DFT results

| crystal | symmetry | theory | bulk modulus B [GPa] | observed |
|---|---|---|---|---|
| pyrochlore Gd2Sn2O7 | - | r2SCAN | 184 | bulk modulus = 193 GPa (polycrystal, ultrasonic resonance) |
| Al3 Cu1 Lu2 | R-3m | r2SCAN | 94 | - |
| C2 Cs2 O4 | P21/c | r²SCAN+rVV10 | 27 | - |
| Ag3 Au1 Te8 Ti2 Tl4 | P222 | r²SCAN+rVV10 | 26 | - |
| Gd2W3O12 | Pbcn | r2SCAN | 34 | - |
| HgCdTe2 | I-42d | r²SCAN+rVV10 | 43 | - |
| As2 Ga1 In3 Li2 Se2 Te2 | P-4m2 | r²SCAN+rVV10 | 41 | - |
| Hf7 O16 Te1 | P1 | r2SCAN | 202 | - |
| Ba2 K6 Sr1 Te6 | R-3 | r²SCAN+rVV10 | 21 | - |
| Ca2 I6 Na1 Rb1 | P-31m | r²SCAN+rVV10 | 11 | - |